Simulation summary

L12 TaRh3 (space group Pm-3m), -3.6% uniaxial strain along [110], other dimensions held / HSE06 / calculated bandgap 0.00 eV
trigonal magnesium cadmium tin sulfide MgCdSnS3 (space group P3m1), +0.5% biaxial strain in the (11-20) plane / r2SCAN / atomic volume 21.0 Å^3/atom
trigonal magnesium cadmium zinc oxide Mg2CdZn3O6 (space group P3m1), -1.6% biaxial strain in the (10-10) plane / DD-r2SCANH / calculated minimum direct energy gap 4.104 eV
orthorhombic ZnSbI (space group Cmcm) / vdW-DF3-opt2 / atomic volume 33.7 Å^3/atom
monoclinic rubidium potassium gold phosphide RbKAuP (space group P2_1/m) / DD-RSH-CAM / calculated minimum direct energy gap 2.026 eV
tetragonal lutetium scandium tantalum oxide LuScTa2O8 (space group I-4m2) / PBEsol / c44 -133.7 GPa
brannerite-type manganese metavanadate (space group C2/m) / r2SCAN50 / calculated bandgap 5.45 eV [experiment: band gap 1.31 eV (powder, diffuse reflectance)]
hexagonal cadmium manganese sulfide Cd2MnS3 (space group P6_3mc) / LDA (remark: not the ground state; doubtful: it includes the strain energy of another functional's geometry) / heat of formation -0.48 eV atom⁻¹
tetragonal Al6Cu2NiCoIr2 (space group I4mm) / HSE06 / atomic volume 12.7 Å^3/atom
tetragonal intermetallic YAg2In4 (space group P4/mmm) / PET-MAD-S 1.6 (machine-learned potential) / c44 31.07 GPa / Poisson's ratio (Voigt–Reuss–Hill average) 0.308 / longitudinal sound velocity v_l (polycrystalline) 3.498 km s⁻¹ / v_t (polycrystal) 1.841 km s⁻¹ / Debye characteristic temperature from elastic data 214.2 K
rhombohedral Ti2GeO (space group R3m) / r2SCAN / N(E) within ~0.2 eV of E_F 0.561 states/eV per atom / mean magnitude of the group velocity on the Fermi surface 2.845 10⁵ m/s
tetragonal intermetallic TiZr2Ru (space group I4/mmm) / r2SCAN+SOC / atomic volume 18.7 Å^3/atom
trigonal ScCsGeBr6 (space group P312) / r2SCAN+D3(BJ) / minimum optical phonon frequency ω_min at the Γ point (imaginary modes negative) 20.85 cm^-1 / average high-frequency dielectric constant 3.428 / orientationally averaged refractive index in the long-wavelength limit 1.851 / birefringence Δn (n_e − n_o) -0.265
V2Pd2C (space group R-3m) / optB86b-vdW / N(E) within ~0.2 eV of E_F 1.029 states/eV per atom
wurtzite SiGe (space group P6_3mc) / r2SCAN / atomic volume 21.3 Å^3/atom
tetragonal beryllium mercury zinc selenide BeHg2Zn2Se5 (space group I-4m2) / PBEsol / bulk modulus 61 GPa
tetragonal CdZn4S3Se2 (space group I4mm) / optB88-vdW / N(E) within ~0.2 eV of E_F 0.114 states/eV per atom
cubic magnesium yttrium oxide MgY3O (space group Pm-3m) / r2SCAN / atomic volume 22.6 Å^3/atom
half-Heusler HfRhAs (space group F-43m) / LDA (remark: without LO-TO splitting) / highest-frequency Γ mode without LO–TO splitting 221 cm^-1
BiCuHfS4 (space group Imma) / PBEsol / bulk modulus 76 GPa
tetragonal lithium silver iodide LiAg3I4 (space group I-42m), +1% biaxial strain in the (001) plane / r2SCAN / calculated bandgap 2.41 eV
trigonal cesium silver iridium chloride Cs2AgIrCl6 (space group P-3m1) / mBJ (remark: doubtful) / conduction-band effective mass 2.33 m0
orthorhombic carbon disulfide (space group Cmce) / r2SCAN+D3(BJ) (remark: without LO-TO splitting) / highest-frequency Γ mode without LO–TO splitting 1577 cm^-1 [experiment: highest zone-centre phonon 1530 cm⁻¹ (ATR infrared)]
D022 tantalum trialuminide, -1.5% biaxial strain in the (100) plane / PBEsol / N(E) within ~0.2 eV of E_F 0.163 states/eV per atom / mean magnitude of the group velocity on the Fermi surface 3.345 10⁵ m/s / energy difference ΔE with respect to the unstrained lattice 6.550 meV atom⁻¹ / average of the two in-plane principal stresses (tension taken as positive) -4.594 GPa